Simulation summary

crystal & space group & case & functional & remark & result & measured \\
\hline
ordered In0.5Ga0.5Se & - & two-dimensional (2D) nanosheet, bilayer, 0° twist, Se atop Se & PBE+D3(BJ) & - & lattice parameter along the a axis 3.888 Å; mean nearest-neighbour distance 2.571 Å; separation of the outermost nuclei along the surface normal 13.98 Å; interlayer separation d (center to center) 8.854 Å & - \\
Bi2 Te3 & - & two-dimensional (2D) nanosheet, bilayer, 180° twist, Te above subsurface Te & LDA & - & interlayer binding energy E_b of the two sheets 0.272 J/m2 & - \\
Ta2CuAgS4 & P3m1 & 1 + 1 superlattice & PBE & - & ΔH_f -0.74 eV per atom & - \\
MgGeAs2 & I-42d & - & r²SCAN & - & D_calc 4.158 g/cm^3; mean nearest-neighbour distance 2.482 Å; lattice parameter along the a axis 5.957 Å; lattice parameter c 11.11 Å; avg. distance from Mg to its 4 NNs 2.612 Å & - \\
Sc2O3 & P-3m1 & - & PBE & - & hole eff. mass (directional harmonic avg.) 0.813 m₀ & - \\
Bi2 Se2 Te1 & - & two-dimensional (2D) nanosheet & r²SCAN+D3(BJ) & - & conduction band minimum below the vacuum level 4.68 eV & - \\
InGaSeTe & - & sheet, two layers, turned 180°, Te over In & LDA & doubtful & conduction band minimum below the vacuum level 4.73 eV & - \\
Ge2 Mo1 Si2 Zr1 & Amm2, #38 & - & PET-OMAD-S (machine-learned potential) & - & cell volume per atom 15.4 Å³ per atom & - \\
B2 Ga1 In1 P2 Sb2 & P3m1, #156 & 2/2 SL & LDA & - & ΔH_f 0.07 eV per atom & - \\
Cr1 Mo1 N2 & P-3m1, #164 & - & PBE & doubtful & cell volume per atom 9.1 Å³ per atom & - \\
Al1 Ga1 In2 Sb4 & Pm, #6 & - & PET-OMat-S (machine-learned potential) & - & bulk modulus B_0 41 GPa & - \\
WSeTe & - & sheet, two layers, parallel, Te over a hollow & LDA (VWN) & - & computed band gap 0.92 eV & - \\
Ca1 O6 Re1 Sc1 Sr1 & F-43m, #216 & 1/1 SL & PBEsol & - & D_calc 6.059 g/cm^3; mean nearest-neighbour distance 2.112 Å; lattice parameter along the a axis 7.930 Å; avg. distance from Sr to its 12 NNs 2.804 Å; avg. distance from Ca to its 12 NNs 2.804 Å & - \\
zinc-blende GaAs & F-43m, #216 & - & PBE+D4 & - & cell volume per atom 22.9 Å³ per atom & volume = 22.59 Å³/atom (diffraction) \\
ordered In0.5Ga0.5Sb & P3m1, #156 & 4/4 SL & PBEsol & - & cell volume per atom 31.4 Å³ per atom & - \\
ordered SnSe0.5S1.5 & C2, #5 & - & r²SCAN & - & lattice parameter along the a axis 11.61 Å; cell parameter along the b axis 5.916 Å; lattice parameter c 6.008 Å; D_calc 3.833 g/cm^3; mean nearest-neighbour distance 2.433 Å; cell angle beta (conventional cell) 119.9 deg & - \\
Pb2 S1 Se3 Sn2 & Pm, #6 & 2/2 SL & r²SCAN & - & hole eff. mass (directional harmonic avg.) 0.189 m₀ & - \\
ordered AlSb0.25As0.75 & P3m1, #156 & - & PET-MAD-S 1.6 (machine-learned potential) & - & Θ_D (elastic) 345.8 K & - \\
Br6 Mg1 Sn2 & P-31m, #162 & - & PBEsol+D3(BJ) & doubtful: it includes the strain energy of another functional's geometry & ΔH_f -1.26 eV per atom & - \\
Co1 Cu1 Ni1 & P3m1, #156 & - & PBEsol & - & net magnetization 0.69 μ_B/atom & - \\
ordered InP0.5Sb0.5 & P-4m2, #115 & - & PBEsol & - & D_calc 5.327 g/cm^3; mean nearest-neighbour distance 2.643 Å; lattice parameter along the a axis 4.381 Å; lattice parameter c 6.210 Å; avg. distance from P to its 4 NNs 2.597 Å & - \\
As4 C1 Ge2 O2 Si1 & P1, #1 & 1/1 SL & HSE06@PBE & - & computed band gap 1.12 eV & - \\
anatase HfO2 & - & - & PBE & - & computed band gap 4.47 eV & HfO2 (phase not stated): band gap = 6.0 eV (gate dielectric) \\
PtNi2Cu & P3m1 & - & PBEsol & - & D_calc 12.85 g/cm^3; mean nearest-neighbour distance 2.481 Å; lattice parameter along the a axis 2.605 Å; lattice parameter c 8.265 Å; avg. distance from Pt to its 12 NNs 2.633 Å & - \\